Calculated properties

When Zn6STe5 (P-4m2) is calculated with Stillinger-Weber (force field), the second-order elastic constant C44 is 27.14 GPa, the Poisson's ratio (Hill) is 0.330, the longitudinal wave velocity of the polycrystalline aggregate is 4.134 km s⁻¹, the transverse elastic wave velocity in the polycrystal is 2.083 km s⁻¹ and the Debye temperature from elastic constants is 232.2 K. Experiment gives GaN (P63mc) a C44 of 101 GPa (wurtzite), a Poisson's ratio of 0.23 (wurtzite), a Knoop hardness of 10.8 GPa (wurtzite, 300 K), a longitudinal speed of sound of 7.799 km/s (single crystal, average of measured single-crystal elastic constants), a transverse speed of sound of 4.444 km/s (single crystal, average of measured single-crystal elastic constants) and a Debye temperature of 608 K. We ran PET-MAD-S 1.6 (machine-learned potential) on GaN and found that its second-order elastic constant C44 is 93.92 GPa, its Poisson's ratio (Hill) is 0.257, its Vickers hardness HV from an empirical formula is 16.55 GPa, its longitudinal wave velocity of the polycrystalline aggregate is 7.401 km s⁻¹, its transverse elastic wave velocity in the polycrystal is 4.234 km s⁻¹ and its Debye temperature from elastic constants is 622.8 K. We ran Stillinger-Weber (force field) on Cd2ZnSeTe2 (P3m1) and found that its second-order elastic constant C44 is 20.07 GPa, its Poisson's ratio (Hill) is 0.299, its longitudinal wave velocity of the polycrystalline aggregate is 3.710 km s⁻¹, its transverse elastic wave velocity in the polycrystal is 1.987 km s⁻¹ and its Debye temperature from elastic constants is 212.8 K. In experiments on Ru (A3, P63/mmc), the Debye temperature is 580 K. In experiments on Ru (P63/mmc), the longitudinal speed of sound is 6.78 km/s (single crystal, 295 K) and the transverse speed of sound is 3.93 km/s (single crystal, 295 K). In experiments on Ru (hcp, P63/mmc), the Poisson's ratio is 0.25. We ran PBE on face-centered cubic Ru and found that its second-order elastic constant C44 is 241.8 GPa, its Poisson's ratio (Hill) is 0.258, its longitudinal wave velocity of the polycrystalline aggregate is 6.769 km s⁻¹, its transverse elastic wave velocity in the polycrystal is 3.868 km s⁻¹ and its Debye temperature from elastic constants is 532.4 K. When TaAs (I4_1md) is calculated with PET-MAD-S 1.6+D3(BJ) (machine-learned potential), the second-order elastic constant C44 is 88.99 GPa, the Poisson's ratio (Hill) is 0.241, the longitudinal wave velocity of the polycrystalline aggregate is 4.839 km s⁻¹, the transverse elastic wave velocity in the polycrystal is 2.826 km s⁻¹ and the Debye temperature from elastic constants is 362.7 K. When CdSnPAs (R3m) is calculated with PET-OMat-S (machine-learned potential), the second-order elastic constant C44 is 17.21 GPa. We ran MACE-MPA-0 (machine-learned potential) on GaAl2B3P6 (P3m1) and found that its second-order elastic constant C44 is 37.72 GPa, its Poisson's ratio (Hill) is 0.294, its Vickers hardness HV from an empirical formula is 6.264 GPa, its longitudinal wave velocity of the polycrystalline aggregate is 6.927 km s⁻¹, its transverse elastic wave velocity in the polycrystal is 3.739 km s⁻¹ and its Debye temperature from elastic constants is 493.6 K. We ran PET-OMat-S (machine-learned potential) on DyFePt4 (P-6m2) and found that its second-order elastic constant C44 is 39.66 GPa, its Poisson's ratio (Hill) is 0.352, its longitudinal wave velocity of the polycrystalline aggregate is 3.889 km s⁻¹, its transverse elastic wave velocity in the polycrystal is 1.860 km s⁻¹ and its Debye temperature from elastic constants is 238.3 K. When SrHfSi3O9 (P-6c2) is calculated with MACE-MPA-0 (machine-learned potential), the second-order elastic constant C44 is 52.89 GPa, the Poisson's ratio (Hill) is 0.283, the longitudinal wave velocity of the polycrystalline aggregate is 6.423 km s⁻¹, the transverse elastic wave velocity in the polycrystal is 3.532 km s⁻¹ and the Debye temperature from elastic constants is 486.2 K. We ran PBEsol on Li3Ge (Fm-3m) (on the lattice of Li3Pb) and found that its second-order elastic constant C44 is 26.93 GPa. When Ga4AlN5 (R3m) is calculated with GFN1-xTB (tight binding), the second-order elastic constant C44 is 47.88 GPa, the Poisson's ratio (Hill) is 0.267, the Vickers hardness HV from an empirical formula is 8.125 GPa, the longitudinal wave velocity of the polycrystalline aggregate is 5.894 km s⁻¹, the transverse elastic wave velocity in the polycrystal is 3.322 km s⁻¹ and the Debye temperature from elastic constants is 470.3 K. We ran PET-OMat-S (machine-learned potential) on TaNb4N5 (P-6m2) and found that its second-order elastic constant C44 is 196.6 GPa. When Ti2MnFe (P4/mmm) is calculated with PET-OMat-S (machine-learned potential), the second-order elastic constant C44 is 57.21 GPa, the Poisson's ratio (Hill) is 0.313, the longitudinal wave velocity of the polycrystalline aggregate is 6.444 km s⁻¹, the transverse elastic wave velocity in the polycrystal is 3.363 km s⁻¹ and the Debye temperature from elastic constants is 475.5 K. When BiSb (R3m) is calculated with PBE+D3(BJ), the second-order elastic constant C44 is 27.58 GPa. When HfVN2 (P3m1) is calculated with MACE-MPA-0 (machine-learned potential), the second-order elastic constant C44 is 124.4 GPa, the Poisson's ratio (Hill) is 0.294, the longitudinal wave velocity of the polycrystalline aggregate is 6.184 km s⁻¹, the transverse elastic wave velocity in the polycrystal is 3.342 km s⁻¹ and the Debye temperature from elastic constants is 511.1 K. We ran PET-OMat-S (machine-learned potential) on RhIrAl2 (P4/mmm) and found that its second-order elastic constant C44 is 115.9 GPa, its Poisson's ratio (Hill) is 0.299, its longitudinal wave velocity of the polycrystalline aggregate is 5.630 km s⁻¹, its transverse elastic wave velocity in the polycrystal is 3.015 km s⁻¹ and its Debye temperature from elastic constants is 419.9 K. We ran PET-MAD-S 1.6 (machine-learned potential) on Cd4HgSe5 (I-4m2) and found that its second-order elastic constant C44 is 21.20 GPa, its Poisson's ratio (Hill) is 0.361, its longitudinal wave velocity of the polycrystalline aggregate is 3.352 km s⁻¹, its transverse elastic wave velocity in the polycrystal is 1.562 km s⁻¹ and its Debye temperature from elastic constants is 170.4 K. When InGa3N4 (P3m1) is calculated with GFN1-xTB (tight binding), the second-order elastic constant C44 is 36.06 GPa, the Poisson's ratio (Hill) is 0.293, the Vickers hardness HV from an empirical formula is 6.733 GPa, the longitudinal wave velocity of the polycrystalline aggregate is 5.183 km s⁻¹, the transverse elastic wave velocity in the polycrystal is 2.806 km s⁻¹ and the Debye temperature from elastic constants is 387.5 K. When W2MoPd3Si3 (I4mm) is calculated with PET-MAD-S 1.6 (machine-learned potential) (remark: doubtful: it relaxed to a cell whose proportions differ from the given one's by over 8%), the second-order elastic constant C44 is 111.7 GPa, the Poisson's ratio (Hill) is 0.348, the longitudinal wave velocity of the polycrystalline aggregate is 5.260 km s⁻¹, the transverse elastic wave velocity in the polycrystal is 2.541 km s⁻¹ and the Debye temperature from elastic constants is 350.9 K. We ran MACE-MPA-0 (machine-learned potential) on Pt2NI (P-4m2) and found that its second-order elastic constant C44 is 13.33 GPa, its Poisson's ratio (Hill) is 0.384, its longitudinal wave velocity of the polycrystalline aggregate is 2.878 km s⁻¹, its transverse elastic wave velocity in the polycrystal is 1.247 km s⁻¹ and its Debye temperature from elastic constants is 156.4 K. Measurements on CdS (P63mc) find a C44 of 15 GPa (hexagonal, class 6mm), a Poisson's ratio of 0.364 (isotropic average of measured elastic constants), a longitudinal speed of sound of 4.5 km/s (300 K), a transverse speed of sound of 1800 m/s (hexagonal, point group 6mm, single crystal, shear mode) and a Debye temperature of 215 K (hexagonal). When wurtzite CdS (P6_3mc) is calculated with SevenNet-0 (machine-learned potential), the second-order elastic constant C44 is 11.55 GPa, the Poisson's ratio (Hill) is 0.380, the longitudinal wave velocity of the polycrystalline aggregate is 3.910 km s⁻¹, the transverse elastic wave velocity in the polycrystal is 1.720 km s⁻¹ and the Debye temperature from elastic constants is 194.5 K. When W4VN5 (I4/m) is calculated with SevenNet-l3i5 (machine-learned potential), the second-order elastic constant C44 is 62.00 GPa, the Poisson's ratio (Hill) is 0.420, the longitudinal wave velocity of the polycrystalline aggregate is 5.036 km s⁻¹, the transverse elastic wave velocity in the polycrystal is 1.868 km s⁻¹ and the Debye temperature from elastic constants is 292.0 K. As measured, W (Im-3m) has a C44 of 160.7 GPa (single crystal, 300 K, adiabatic), a Poisson's ratio of 0.28 (bcc), a longitudinal speed of sound of 5410 m/s (polycrystal, drawn), a transverse speed of sound of 2870 m/s (bcc) and a Debye temperature of 383 K (calorimetric, low-temperature limit). When W is calculated with LDA, the second-order elastic constant C44 is 150.5 GPa, the Poisson's ratio (Hill) is 0.294, the longitudinal wave velocity of the polycrystalline aggregate is 5.258 km s⁻¹, the transverse elastic wave velocity in the polycrystal is 2.838 km s⁻¹ and the Debye temperature from elastic constants is 379.2 K. When Bi2ScAlO6 (R3) is calculated with MACE-MPA-0 (machine-learned potential), the second-order elastic constant C44 is 40.26 GPa, the Poisson's ratio (Hill) is 0.271, the longitudinal wave velocity of the polycrystalline aggregate is 4.630 km s⁻¹, the transverse elastic wave velocity in the polycrystal is 2.595 km s⁻¹ and the Debye temperature from elastic constants is 366.3 K.